PtAl(101) surface in P4/mmm, #123, 12.8 Å thick film | DFT (PBE) | work function 4.85 eV
HfSeTe in P3m1, sheet, 3 layers | PBE+D3(BJ) | mean distance to the nearest neighbour 2.734 Å | height between the outermost atoms 16.15 Å | mean spacing of the layers 6.387 Å
W2MoGe2Si4 in Imm2, #44, neutral Vac_W defect, 27-atom simulation cell, with respect to the elemental phases | DFT (PBE) | formation energy 2.56 eV
Cs5Rb6NaO12 in Pmm2, #25 | MACE-MPA-0 (machine-learned potential) | volume 25.5 Å³ per atom
GaAlAsSb in P3m1, (11-20) surface, 8.3 Å film | LAK (remark: doubtful: it includes the strain energy of another functional's geometry) | surface energy 0.55 J/m²
Al3GaAs4 in P-43m | PET-OMAD-S (machine-learned potential) | highest zone-centre vibration of the computed cell 362.4 cm⁻¹ | energy of mixing from GaAs and AlAs in the F-43m structure 3.034 meV/atom
LiFeAs(100) surface in P4/nmm, #129, 5.7 Å thick film | DFT (PBE) (remark: doubtful) | density of states within about 0.2 eV of the Fermi level 0.617 states/eV per atom
HfSnSi2O8 in I-4m2, #119, Bi_Sn defect, 1 out of 4 | DFT (LDA) (remark: doubtful: it includes the strain energy of another functional's geometry) | substitution energy 2.43 eV
Pb2SSe in R-3m, (11-20) surface, 6.5 Å film | DFT (LDA) (remark: doubtful: it includes the strain energy of another functional's geometry) | surface energy 0.79 J/m²
Cs3TaO8 in I-42m | DFT (r2SCAN) | shear modulus (Hill average) 12.23 GPa | Young's modulus (Hill average) 32.39 GPa | elastic constant C11 65.24 GPa | elastic constant C12 22.79 GPa | elastic constant C13 15.91 GPa | elastic constant C33 43.83 GPa
chalcopyrite MgSiAs2(110) surface in I-42d, #122, 8.4 Å thick film | HSEsol | electron affinity 4.18 eV
Na2ZnBr4 in Pnma, neutral Br vacancy (site 1 of 3), 28-atom cell, from the pure elements | PET-OMat-S+D3(BJ) (machine-learned potential) | formation energy 3.69 eV
Li2MgMn3O8 in R-3m | hybrid DFT (HSE06) | theoretical widest gap near the Fermi level 3.518 eV | theoretical gap between filled and empty levels 3.518 eV | largest spin moment on one atom 2.692 μB [lab value: Li2MgMn3O8 (cation-ordered cubic spinel, P4332): ordered moment 3 μB (powder, for Mn, 1.8 K, SQUID magnetisation isotherm up to 7 T)]
Bi2S3 in R-3m, Sb substituting for S (3-fold site), 4.76% Sb | r2SCAN+D3(BJ) | theoretical widest gap near the Fermi level 0.431 eV | theoretical gap between filled and empty levels 0.000 eV [lab value: undoped Bi2S3 (orthorhombic, Pnma): band gap 1.25 eV]
Ta3Nb3Ga4 in Amm2, #38, Sn_Ga defect (site 1 of 3), x_Sn = 25% | LDA (VWN) | density of states within about 0.4 eV of the Fermi level 0.410 states/eV per atom
Al2CTe(11-20) surface in R3m, #160, 11.0 Å thick film | DFT (PBEsol) | ionization potential 4.64 eV
TiNbCu2(001) surface in P2/m, #10, 8.8 Å thick film | DFT (PBEsol) | surface energy 2.29 J/m²
HgBa2CuO4 in P4/mmm, #123, neutral Hg_i defect, 32-atom supercell | DFT (PBEsol) | largest shift of a host atom 0.183 Å
WMoSTe3 in P3m1, #156, neutral Vac_S defect, 24-atom supercell | HSEsol (remark: doubtful) | net spin moment of the cell 0.500 μB | largest spin moment on one atom 0.233 μB
In3Al2P3As2 in R3m, (11-20) surface, 8.3 Å film | DFT (PBE) | ionization potential 5.28 eV
Y3InGa3AlN8 in Pm, #6 | DFT (PBE) | mean distance from In to its 4 nearest neighbours 2.157 Å | mean distance from Y to its 4 nearest neighbours 2.234 Å
AlH3(11-20) surface in R-3c, #167, 11.2 Å thick film | PBE0@PBE | theoretical smallest direct gap 3.888 eV [lab value: bulk AlH3 (R-3c): optical gap 3.72 eV (powder, UV-vis diffuse reflectance absorption edge)]
Ag2LiCl2Br in P3m1, neutral Ag vacancy (next to 3 Br and 3 Cl), 24-atom cell | B3LYP | theoretical gap between filled and empty levels 0.000 eV | largest spin moment on one atom 0.091 μB
YSc2AlN4 in P2/m, #10, Sr_Sc defect (site 2 of 2), 1 out of 8 | DFT (PBE) (remark: doubtful: the cells may differ in a second way, such as a distortion that only some of them made, so their differences needn't come from the stated change) | lattice constant a 5.680 Å | lattice constant b 3.213 Å | lattice constant c 5.724 Å | change in volume per atom 3.774 %
cotunnite-type CaH2(010) surface in Pnma, #62, 8.8 Å thick film | HSE06@PBE | ionization potential 5.09 eV
Ge2SSe in P21/m, #11, nanosheet, 2-layer-thick film | rev-vdW-DF2 | cleavage energy 0.53 J/m²
MnBiRu2O6 in R3, #146 | DFT (PBEsol) | net magnetic moment 0.20 μB per atom
FeSe, nanosheet | WC | density of states within about 0.4 eV of the Fermi level 0.742 states/eV per atom
LuH3O3 in P63, La substituting for Lu, 1 in 4 | PW91 | theoretical widest gap near the Fermi level 4.106 eV | theoretical gap between filled and empty levels 4.106 eV
In4PN3 in P-43m, #215 | DFT (PBE) | formation energy 0.16 eV per atom
PbMnCl2I2 in P2/m, #10, nanosheet, 2-layer-thick film | DFT (LDA) | net magnetic moment 0.83 μB per atom
L12 TaCo3 in Pm-3m, (111) surface, 6.2 Å film | DFT (PBEsol) | work function 5.05 eV